| Formula | Symmetry | experiment | Functional | E_form [eV atom⁻¹] |
|---|---|---|---|---|
| CrB-type YbSi | - | formation enthalpy -102.2 kJ/mol (298 K, Knudsen effusion mass spectrometry and weight loss) | r2SCAN+rVV10 | -0.76 |
| zincblende indium nitride | - | InN (P63mc): formation enthalpy -17 kJ/mol (298 K, Barin thermochemical tables) | r2SCAN+rVV10 | -0.14 |
| Ba-Ca-Al compound Ba4Ca2Al9 | R-3m | - | DFT (r2SCAN) | -0.28 |
| YPtGa | Pnma | - | DFT (r2SCAN) | -1.20 |
| layered perovskite NaYTiO4 | P-42_1m | - | DFT (r2SCAN) | -3.26 |
| Ca-Th-Ni compound CaThNi4 | P6/mmm | - | DFT (r2SCAN) | -0.23 |
| Ni-Ir-Ga compound Ni2IrGa2 | Immm | - | DFT-LDA | -0.37 |
| rhodium palladium silicide RhPdSi2 | P2_1/c | - | DFT (r2SCAN) | -0.70 |